monoclinic benzene (C6H6) (P21/c): theory against experiment

### Volume
| source | value | notes |
|---|---|---|
| PET-OMAD-S+D3(BJ) (machine-learned potential) | 8.781 Å³/atom | calculated |
| DFT-LDA | 8.332 Å³/atom | calculated |
| r2SCAN+D3(BJ) | 9.156 Å³/atom | calculated |
| HSE06+D3 | 9.535 Å³/atom | calculated |
| r2SCAN+D4 | 9.287 Å³/atom | calculated |
| rVV10 | 9.188 Å³/atom | calculated |
| r2SCAN+D3(BJ)-ATM | 9.303 Å³/atom | calculated |
| PET-OMat-S+D3(BJ) (machine-learned potential) | 9.254 Å³/atom | calculated |
| HSE06+D3(BJ) | 9.437 Å³/atom | calculated |
| lab | 8.51 Å³/atom | 296 K, diffraction |
| lab | 8.58 Å³/atom | 296 K, diffraction |
| lab | 9.30 Å³/atom | 298 K, diffraction |